{"formula": "rutile TiO2", "sg": "P42/mnm", "case": "+2.25% biaxial strain in the (001) plane, other dimensions held", "expt.": "unstrained TiO2 (rutile, P42/mnm): smallest direct gap 3.2 eV", "xc": "LDA", "theoretical direct band gap [eV]": 1.901}
{"formula": "orthorhombic TiMo6", "sg": "Fmmm, No. 69", "xc": "LDA (VWN)", "density of electronic states g(E) within roughly 0.2 eV on either side of the Fermi level [states/eV per atom]": 0.725}
{"formula": "hexagonal Mg14AgSb", "sg": "P-6m2, No. 187", "xc": "optB88-vdW", "average volume per atom [Å³ per atom]": 22}
{"formula": "tetragonal Cu6SbSn", "sg": "P4/mmm, No. 123", "xc": "PBE", "average volume per atom [Å³ per atom]": 15}
{"formula": "L11 NiCu", "sg": "R-3m", "case": "+2% biaxial strain in the (0001) plane", "xc": "PBEsol", "average band velocity magnitude at EF [10⁵ m/s]": 3.319, "highest spin magnetic moment among all atomic sites [μB]": 0.101, "strain energy [meV per atom]": 9.839, "average in-plane normal stress (+ tensile, − compressive) [GPa]": 7.164}
{"formula": "orthorhombic TaAlB4", "sg": "Pmmm, No. 47", "xc": "PBEsol", "bulk elastic modulus [GPa]": 249}
{"formula": "tetragonal Al3PAs2", "sg": "I-4m2, No. 119", "case": "at the lattice parameters of Ga3PAs2", "xc": "PBEsol", "directional harmonic mean hole mass ⟨1/mh*⟩⁻¹ [m_e]": 0.266}
{"formula": "orthorhombic Ga2S2Se", "sg": "Imm2, No. 44", "xc": "HSE06@PBE", "theoretical bandgap [eV]": 1.4}
{"formula": "rhombohedral ordered Cd0.25Zn0.75O", "sg": "R3m, No. 160", "xc": "PBE", "formation energy from the elements [eV atom⁻¹]": -1.3}
{"formula": "trigonal K3TaSb2O9", "sg": "P-3m1, No. 164", "xc": "MACE-MPA-0+D3(BJ) (machine-learned potential)", "average volume per atom [Å³ per atom]": 13}
{"formula": "InGaS2", "case": "sheet, +0.5% uniaxial strain along a shortest lattice vector", "xc": "PBEsol", "theoretical bandgap [eV]": 1.8}
{"formula": "trigonal Te", "case": "ε_[11-20] = -1.5%, uniaxial", "expt.": "unstrained Te (P3221): volume 33.77 Å³/atom (diffraction)", "xc": "PBE+rVV10L", "average volume per atom [Å³ per atom]": 33}
{"formula": "trigonal ordered SnS0.5Se1.5", "sg": "P3m1, No. 156", "xc": "LDA", "remark": "doubtful: it includes the strain energy of another functional's geometry", "formation energy from the elements [eV atom⁻¹]": -0.4}
{"formula": "rutile GeO2", "sg": "P42/mnm", "case": "-1% uniaxial strain along [001]", "xc": "PBEsol", "directional harmonic mean hole mass ⟨1/mh*⟩⁻¹ [m_e]": 1.293, "strain energy [meV per atom]": 1.249, "applied uniaxial stress (σ > 0 for tension) [GPa]": -4.289}
{"formula": "rhombohedral GaVGe2", "sg": "R3m, No. 160", "case": "at p = 2 GPa", "xc": "r2SCAN+rVV10", "density of electronic states g(E) within roughly 0.2 eV on either side of the Fermi level [states/eV per atom]": 0.657, "average band velocity magnitude at EF [10⁵ m/s]": 4.514}
{"formula": "monoclinic Sc2Si2O7", "sg": "P2_1/m, No. 11", "xc": "r2SCAN", "remark": "without LO-TO splitting", "ω_max(Γ) [cm⁻¹]": 1066}
{"formula": "β-NiZn", "sg": "Pm-3m, No. 221", "xc": "MACE-MPA-0 (machine-learned potential)", "G_VRH [GPa]": 38.20, "Young's modulus (Voigt–Reuss–Hill average) [GPa]": 105.0, "elastic constant C11 [GPa]": 146.0, "elastic constant C12 [GPa]": 135.7, "elastic constant C44 [GPa]": 103.9, "VRH Poisson's ratio": 0.374}
{"formula": "trigonal MgCdZnO3", "sg": "P-3m1, No. 164", "case": "under biaxial strain of -1% in the (11-20) plane", "xc": "PBEsol", "strain energy [meV per atom]": 2.091, "average in-plane normal stress (+ tensile, − compressive) [GPa]": -2.799}
{"formula": "cubic HfCo2", "sg": "Fd-3m, No. 227", "xc": "LDA", "lowest Γ-point phonon frequency excluding acoustic modes (imaginary reported as negative) [cm⁻¹]": 105.2}
{"formula": "monoclinic Ga2Al2SnO8", "sg": "C2/m, No. 12", "case": "ε_[001] = +1%, uniaxial", "xc": "revPBE", "average volume per atom [Å³ per atom]": 12}
{"formula": "cubic Rb2KGdCl6", "sg": "Fm-3m, No. 225", "xc": "PBE+U", "net magnetization [μB per atom]": 0.7}
{"formula": "rhombohedral Sc2RuFeO6", "sg": "R3, No. 146", "xc": "PBEsol", "average volume per atom [Å³ per atom]": 11}
{"formula": "orthorhombic ordered CdSe0.75Te0.25", "sg": "Pmm2, No. 25", "xc": "PBEsol", "theoretical density [g/cc]": 5.701, "average nearest-neighbor distance [angstrom]": 2.659, "cell parameter a [angstrom]": 4.383, "lattice parameter b [angstrom]": 8.766, "unit-cell parameter c [angstrom]": 6.172, "avg. NN distance at the Cd site (4 neighbors) [angstrom]": 2.682}
{"formula": "CuPt-ordered In0.5Al0.5P", "xc": "r2SCAN", "electron band mass [m_e]": 0.33}